* Ba3Co(CN)3 (space group P63/m, hexagonal), temperature: 300: Boltzmann equation in PET-MAD, on a structure that the potential relaxed and DFT didn't off-diagonal share of the lattice thermal conductivity at 300 K in an MLIP-based BTE calculation 9 %, τ_4ph⁻¹/τ_tot⁻¹ for heat-carrying phonons at T = 300 K (machine-learned potential, Boltzmann equation) 22 %, MFP below which phonons contribute 50% of κ_lat at 300 K (ML potential, BTE) 21.4 nm
* RhBO3 (space group R-3c), temperature: 300, grain: 20: r2SCAN meta-GGA four-phonon scattering rate of heat-carrying phonons normalized to their total rate at 300 K (Boltzmann equation, r2SCAN functional) 3 %, mean free path above which phonons carry half of the heat at 300 K (Boltzmann transport, r²SCAN) 153.1 nm
* SrP (space group Immm, orthorhombic): r2SCAN meta-GGA volume per atom 30.1 A^3/atom; vs measured: SrP (P-62m): volume = 28.14 Å³/atom (diffraction)
* Cu3Sb (space group Cmcm): DFT (PBEsol) crystallographic density D_x 8.90 g cm⁻³, density of states at the Fermi energy 0.34 per eV per atom
* LuMgIn2 (space group P4/mmm, tetragonal): DFT (PBEsol) calculated energy band gap 0.00 eV
* tetragonal BaNi2P4: DFT (PBEsol) ΔE_f -0.75 eV/atom
* TlHf2Se6 (space group Immm, orthorhombic): r2SCAN+rVV10 hyperbolic bandwidth 1.71 eV, chroma C* 12, color coordinate L* 68, a* value 1, b* 12, minimum plasma frequency over polarization directions 0.24 eV
* Sc2H2S (space group P63/mmc, hexagonal): r2SCAN meta-GGA e-ph-limited resistivity at 300 K, minimised over current direction 25.64 μΩ-cm, ratio of the resistivity along the least conductive direction to that along the most conductive 1.26, r2SCAN electron-phonon resistivity at 77 K in the Ziman approximation 2.35 μΩ-cm, r2SCAN phonon-limited TCR at 300 K 0.415 % per K, r2SCAN Drude scattering time τ at 300 K 24.7 fs, plasma energy ħω_p (r2SCAN) 2.68 eV
* Y4NiCu3Si4 (space group Pm, monoclinic): r2SCAN meta-GGA crystallographic density D_x 5.61 g cm⁻³, energy relative to competing phases 31 meV per atom, atomisation energy per atom 5.02 eV/atom, density of states at the Fermi energy 0.30 per eV per atom
* Ba3TcN3 (space group P63/m, hexagonal): r2SCAN+rVV10 maximum on-site magnetic moment 0.28 μB, magnetisation μ_0M 0.00 T, magnitude of the spin polarization at the Fermi level 0.0 %, FM stabilisation energy against the most favourable competing order -22 meV per magnetic atom
* NaBiS2 (space group Fd-3m, cubic): G0W0@r2SCAN (with r2SCAN's spin-orbit coupling added) calculated min. direct gap (G0W0, incl. SOC) 2.20 eV, calculated energy difference between the lowest direct and fundamental quasiparticle gaps (G₀W₀ including spin–orbit coupling) 0.29 eV
* K2Zr(BO3)2 (space group R-3m, rhombohedral): r2SCAN meta-GGA electron DOS mass 1.17 m0, effective electron mass m_n* in the direction of lowest mass 0.99 m0, maximum directional electron effective mass 1.85 m0, energy separation to the next conduction band at the CBM 0.78 eV, hole DOS mass 2.84 m0, hole effective mass in the lightest direction 1.24 m0
* LaNiBiH2 (space group P63/mmc): r2SCAN meta-GGA crystallographic density D_x 8.78 g cm⁻³, energy relative to competing phases 13 meV per atom, atomisation energy per atom 3.72 eV/atom, density of states at the Fermi energy 0.11 per eV per atom
* Gd2Re2B2C (space group C2/m, monoclinic): r2SCAN meta-GGA calculated energy band gap 0.00 eV
* Na3PO4 (space group Pnma): r2SCAN, of the electrons alone, at long wavelengths optical anisotropy Δn 0.004, optical index n 1.470; vs measured: Na3PO4 (P-421c): refractive index = 1.499 (at 589 nm, middle principal value)
* Tl4SnS3 (space group I4cm): r2SCAN+rVV10 ΔE_f -0.40 eV/atom
* CuAuBr4 (space group I-4, tetragonal): r2SCAN+rVV10 ΔE_f -0.25 eV/atom
* CaP2O6 (space group P43212, tetragonal), treated as non-magnetic: r2SCAN meta-GGA volume per atom 14.4 A^3/atom; vs measured: CaP2O6 (Cc): volume = 12.78 Å³/atom (273 K, diffraction)
* LaRh2Ga2 (space group P4/nmm, tetragonal): r2SCAN meta-GGA calculated energy band gap 0.00 eV
* CaLa2O4 (space group Fd-3m, cubic): r2SCAN meta-GGA static dielectric constant κ 17.0
* UZr3C4 (space group I4/mmm): r2SCAN meta-GGA calculated energy band gap 0.00 eV
* CdPtO3 (space group Cmcm, orthorhombic): r2SCAN meta-GGA net magnetic moment μ 0.00 μB per atom
* Ca3MgNb2O9 (space group P3c1, trigonal): r2SCAN meta-GGA crystallographic density D_x 4.33 g cm⁻³, energy relative to competing phases 25 meV per atom, atomisation energy per atom 6.29 eV/atom
* AgGaTeSe (space group I212121, orthorhombic): HSE06 hybrid DFT calculated E_g^dir 1.32 eV